DFT results

trigonal Ti3Mo3CN5 (No. 156) | AM05 | N(E) within ~0.4 eV of EF 0.485 states/eV per atom
α-Ti3C2Si | DFT (PBE) | N(E) within ~0.4 eV of EF 0.314 states/eV per atom
CsCl-type MnZn | DFT (PBE) | N(E) within ~0.4 eV of EF 0.610 states/eV per atom | modulus of rigidity (Hill average) 33.56 GPa | Young's modulus (Voigt–Reuss–Hill average) 90.31 GPa | maximum local spin moment 3.373 μB | Poisson's ratio (Voigt–Reuss–Hill average) 0.345; vs expt.: Mn0.50Zn0.50 (alloy, β1, CsCl type, Pm-3m): ordered moment = 3.4 μB (for Mn, canted, total Mn moment, neutron diffraction)
cubic CuFe2Se4 (copper iron selenide) (No. 227) | DFT-LDA | N(E) within ~0.4 eV of EF 0.922 states/eV per atom | DOS spin polarization near EF -35.08 % | maximum local spin moment 0.505 μB
Mo3WO8 (P2/m) | DFT (PBEsol) | N(E) within ~0.4 eV of EF 0.349 states/eV per atom
orthorhombic Ta3NbC4 (tantalum niobium carbide) (No. 69) | DFT (PBEsol) | N(E) within ~0.4 eV of EF 0.320 states/eV per atom
Co4IrSi10 (C2/m) | DFT (PBE) | N(E) within ~0.4 eV of EF 0.360 states/eV per atom
trigonal TaSiC2 (No. 156) | rSCAN (remark: doubtful) | N(E) within ~0.4 eV of EF 0.169 states/eV per atom
tetragonal ScMn2AlC (scandium manganese aluminum carbide) (No. 123), spins alternating (110) planes | DFT (PBEsol) | N(E) within ~0.4 eV of EF 0.768 states/eV per atom | maximum local spin moment 1.678 μB | energy referenced to the solution from a ferromagnetic initial guess -9.29 meV per Mn atom
hexagonal PbGe2 (lead germanide) (No. 187), on the lattice of SnGe2 | AM05 | N(E) within ~0.4 eV of EF 0.197 states/eV per atom
tetragonal SbCrO3 (No. 99) | DFT-LDA | N(E) within ~0.4 eV of EF 0.142 states/eV per atom | maximum local spin moment 2.727 μB
hexagonal TiFe6Ge6 (titanium iron germanide) (No. 191) | optB88-vdW | N(E) within ~0.4 eV of EF 0.991 states/eV per atom | DOS spin polarization near EF -26.89 % | maximum local spin moment 1.565 μB; vs expt.: ordered moment = 1.68 μB (for Fe, 2 K, powder neutron diffraction)